Simulation summary

Task: estimate the DFT-PBEsol result for ZrTaSi2 [P21/m].
Answer: density of states within about 0.2 eV of the Fermi energy 0.441 states/eV per atom

Task: estimate the rSCAN result for Hf4CN3 [Cmmm] (+1.5% uniaxial strain along [010]).
Answer: density of states within about 0.2 eV of the Fermi energy 0.231 states/eV per atom

Q: What does DFT-PBEsol give for B2 LiAu (+3.6% shear strain between [001] and [110])?
A: The density of states within about 0.2 eV of the Fermi energy is 0.240 states/eV per atom, the average Fermi velocity is 11.19 10⁵ m/s, the ΔE vs. the undeformed cell is 2.973 meV/atom and the shear stress component is 1.806 GPa.

Task: estimate the revTPSS result for Sn3C2Ge [P3m1].
Answer: density of states within about 0.2 eV of the Fermi energy 0.254 states/eV per atom

Task: estimate the GFN1-xTB (tight binding) result for Si3CGe2 [Imm2] (+3% biaxial strain in the (001) plane).
Answer: density of states within about 0.2 eV of the Fermi energy 0.038 states/eV per atom, ΔE vs. the undeformed cell 14.80 meV/atom and average in-plane normal stress (+ tensile, − compressive) 4.217 GPa

Task: estimate the PBE+D3(BJ) result for NbWS₂Te₂ [P6̄m2, No. 187] (+5.4% shear strain between [11-20] and [1-100]).
Answer: density of states within about 0.2 eV of the Fermi energy 0.606 states/eV per atom, ΔE vs. the undeformed cell 8.544 meV/atom and shear stress component 2.709 GPa

Q: What does DFT (LDA) give for Ti₄CdSnC₂ [P6̄m2, No. 187]?
A: The density of states within about 0.2 eV of the Fermi energy is 0.406 states/eV per atom.

Task: estimate the DFT-PBE result for rock-salt SnP (remark: doubtful).
Answer: density of states within about 0.2 eV of the Fermi energy 0.329 states/eV per atom

Q: What does DFT-PBEsol give for HfTiSi₄ [Amm2, No. 38] (-0.75% uniaxial strain along [100])?
A: The density of states within about 0.2 eV of the Fermi energy is 0.234 states/eV per atom, the ΔE vs. the undeformed cell is 0.769 meV/atom and the σ (uniaxial, tension positive) is -1.873 GPa.

Task: estimate the DFT (LDA) result for MoFeGa2Ge2 [P-4m2] (-0.8% uniaxial strain along [100]).
Answer: density of states within about 0.2 eV of the Fermi energy 0.778 states/eV per atom, spin polarization ratio near the Fermi energy -12.38 %, largest on-site spin moment 1.465 μB, ΔE vs. the undeformed cell 0.203 meV/atom and σ (uniaxial, tension positive) -0.596 GPa

Q: What does DFT (r2SCAN) give for YHg [Pm3̄m, No. 221] (-1% biaxial strain in the (001) plane)?
A: The density of states within about 0.2 eV of the Fermi energy is 0.763 states/eV per atom, the average Fermi velocity is 4.764 10⁵ m/s, the ΔE vs. the undeformed cell is 1.555 meV/atom and the average in-plane normal stress (+ tensile, − compressive) is -0.890 GPa.

Task: estimate the DFT (r2SCAN) result for WC-type NbN (+3.6% shear strain between [1-100] and [11-20]).
Answer: density of states within about 0.2 eV of the Fermi energy 0.079 states/eV per atom, ΔE vs. the undeformed cell 8.732 meV/atom and shear stress component 7.152 GPa

Q: What does DFT-PBEsol give for CoAs [P6₃/mmc, No. 194]?
A: The density of states within about 0.2 eV of the Fermi energy is 0.624 states/eV per atom and the average Fermi velocity is 4.879 10⁵ m/s.

Task: estimate the revPBE result for Fe₃Co₂Ni [P3̄m1, No. 164].
Answer: density of states within about 0.2 eV of the Fermi energy 1.207 states/eV per atom, spin polarization ratio near the Fermi energy -75.49 % and largest on-site spin moment 2.745 μB

Task: estimate the RPBE result for rock-salt ZnS [Fm-3m].
Answer: density of states within about 0.2 eV of the Fermi energy 0.089 states/eV per atom

Task: estimate the DFT-PBE result for IrCu [P4/mmm, No. 123].
Answer: density of states within about 0.2 eV of the Fermi energy 1.588 states/eV per atom, average Fermi velocity 3.282 10⁵ m/s, G_VRH 71.64 GPa, Hill-averaged Young's modulus 194.5 GPa, elastic modulus C11 352.8 GPa and elastic modulus C12 186.5 GPa

Task: estimate the AM05 result for ThRu₂Si₂ [I4/mmm, No. 139].
Answer: density of states within about 0.2 eV of the Fermi energy 0.488 states/eV per atom

Q: What does DFT-PBE give for Na₂MnSnTe₄ [Cm, No. 8] (+5.4% shear strain between [010] and [100])?
A: The density of states within about 0.2 eV of the Fermi energy is 0.441 states/eV per atom, the spin polarization ratio near the Fermi energy is 33.71 %, the largest on-site spin moment is 3.614 μB, the ΔE vs. the undeformed cell is 2.309 meV/atom and the shear stress component is 0.439 GPa.

Q: What does revPBE give for HfTi₃Si₄ [Pm, No. 6] (+2% uniaxial strain along [010])?
A: The density of states within about 0.2 eV of the Fermi energy is 0.305 states/eV per atom, the ΔE vs. the undeformed cell is 3.562 meV/atom and the σ (uniaxial, tension positive) is 3.643 GPa.

Task: estimate the DFT-PBEsol result for Fe₂PtNi [Pmmm, No. 47] (+1.6% biaxial strain in the (010) plane, other dimensions held).
Answer: density of states within about 0.2 eV of the Fermi energy 0.661 states/eV per atom, average Fermi velocity 3.898 10⁵ m/s, spin polarization ratio near the Fermi energy -49.16 %, largest on-site spin moment 2.738 μB and average in-plane normal stress (+ tensile, − compressive) 7.165 GPa

Task: estimate the DFT (LDA) result for a 2D sheet of NbMoS₃Se (-1% biaxial strain in its plane).
Answer: density of states within about 0.2 eV of the Fermi energy 0.622 states/eV per atom

Q: What does DFT-PBEsol give for NiGaZn₂ [P4/mmm, No. 123] (+1.5% biaxial strain in the (001) plane, other dimensions held)?
A: The density of states within about 0.2 eV of the Fermi energy is 0.411 states/eV per atom.

Q: What does DFT-PBE give for IrMoO₅ [Amm2, No. 38] (+4.5% biaxial strain in the (001) plane, other dimensions held)?
A: The density of states within about 0.2 eV of the Fermi energy is 0.371 states/eV per atom and the average in-plane normal stress (+ tensile, − compressive) is 18.80 GPa.

Q: What does DFT-PBE give for MgCNi₃ [Pm3̄m, No. 221]?
A: The density of states within about 0.2 eV of the Fermi energy is 0.877 states/eV per atom, the direction-averaged Drude plasma frequency is 3.279 eV and the mean ρ0 × λ over crystal directions is 11.48 10⁻¹⁶ Ω m².
In experiments on it, the plasma energy is 2.11 eV (polycrystal, 300 K, Drude-Lorentz fit to infrared conductivity).

Q: What does TPSS give for FeB-type TiSi [Pnma, No. 62] (-1% uniaxial strain along [001])?
A: The density of states within about 0.2 eV of the Fermi energy is 0.289 states/eV per atom.

Task: estimate the DFT-PBEsol result for Cd2SbTaAs4 [Pmm2] (on the lattice of Zn2SbTaAs4) (remark: doubtful).
Answer: density of states within about 0.2 eV of the Fermi energy 0.268 states/eV per atom

Q: What does vdW-DF-cx give for B20 MnSi [P2₁3, No. 198]?
A: The density of states within about 0.2 eV of the Fermi energy is 0.675 states/eV per atom, the spin polarization ratio near the Fermi energy is -45.36 % and the largest on-site spin moment is 0.994 μB.
As measured, it has an ordered moment of 0.4 μB (B20, for Mn, approximate, helical ordered state).

Task: estimate the WC result for B2 ZrRu [Pm-3m].
Answer: density of states within about 0.2 eV of the Fermi energy 0.311 states/eV per atom and average Fermi velocity 6.894 10⁵ m/s

Task: estimate the DFT (r2SCAN) result for W₂Ni [Fm3̄m, No. 225].
Answer: density of states within about 0.2 eV of the Fermi energy 1.155 states/eV per atom and average Fermi velocity 4.057 10⁵ m/s

Q: What does DFT (LDA) give for NbMo₂CrN₄ [P2/m, No. 10] (+3% biaxial strain in the (100) plane, other dimensions held) (remark: doubtful)?
A: The density of states within about 0.2 eV of the Fermi energy is 0.585 states/eV per atom.

Q: What does rev-vdW-DF2 give for SnCdSe₂ [P4mm, No. 99]?
A: The density of states within about 0.2 eV of the Fermi energy is 0.221 states/eV per atom and the average Fermi velocity is 4.412 10⁵ m/s.

Q: What does DFT-PBE give for breithauptite (NiSb)?
A: The density of states within about 0.2 eV of the Fermi energy is 0.550 states/eV per atom and the average Fermi velocity is 5.840 10⁵ m/s.